Computed values

When ScSbO4 (space group I-4) is calculated with revPBE+D3(BJ)-ATM, the volume is 24.0 Å³/atom.

When LaPbAlTiO6 (space group F-43m) is calculated with MACE-MPA-0 (machine-learned potential), the formation energy is -2.93 eV/atom.

We ran MACE-MPA-0 (machine-learned potential) on ZnCdAl4O8 (space group F-43m) and found that its lowest optical phonon at the zone centre (negative if imaginary) is 152.2 cm⁻¹.

We ran DFT-LDA on Cd2BeSSe2 (space group I-4m2) and found that its electron effective mass is 0.11 m_e.

When Cs2PbSnCl6 (space group P4/mmm) is calculated with DFT (PBEsol), the volume is 34.7 Å³/atom.

We ran r2SCAN meta-GGA on NbTaSi2 (space group Immm) (remark: doubtful: it includes the strain energy of another functional's geometry) and found that its formation energy is -0.27 eV/atom.

When MgIn2HfO6 (space group P-3m1) (+1.5% uniaxial strain along [11-20]) is calculated with optB88-vdW (remark: doubtful), the hole mass (harmonic mean over directions) is 2.019 m_e.

We ran HSE06 hybrid DFT on a two-dimensional crystal of tungsten diselenide (+4% biaxial strain in its plane) and found that its computed smallest direct gap is 1.639 eV.

We ran SevenNet-0 (machine-learned potential) on B2 YIr (space group Pm-3m) and found that its bulk modulus is 125 GPa.

We ran DFT (PBEsol) on B2 AlRu (space group Pm-3m) and found that its density is 8.037 g/cm³, its mean distance to the nearest neighbour is 2.581 Å, its lattice constant a is 2.980 Å and its mean distance from the Al site to its 8 nearest neighbours is 2.581 Å. When it is measured, the density is 7.87 g/cm³ (CsCl type (B2), theoretical density) and a = 2.992 Å (quoted from Fleischer et al.).

When PbGeHf2O6 (space group P4/mmm) is calculated with PBE0@PBE, the computed smallest direct gap is 3.869 eV.

We ran PET-MAD-S 1.6 (machine-learned potential) on GaAl3B2P6 (space group Cm) (-1.5% biaxial strain in the (100) plane) and found that its energy relative to the unstrained cell is 4.940 meV/atom and its mean in-plane stress, positive in tension is -3.109 GPa.

When IrCo2 (space group P-3m1) is calculated with DFT (PBE) (remark: not the ground state), the magnetic moment is 1.13 μB/atom.

When Sr2CoMnO5 (space group P4/mmm) (+1.2% uniaxial strain along [001]) is calculated with revPBE, the density of states within about 0.2 eV of the Fermi level is 0.657 states/eV per atom, the spin polarisation near the Fermi level is -72.39 %, the largest spin moment on one atom is 3.163 μB, the energy relative to the unstrained cell is 1.163 meV/atom and the uniaxial stress, positive in tension is 2.167 GPa.

We ran DFT (PBE) on NaYC2O6 (space group C2) (-1.6% uniaxial strain along [100]) and found that its computed band gap is 4.70 eV.

We ran DFT (PBE) on Be5Zr (space group P6/mmm) and found that its bulk modulus is 127 GPa.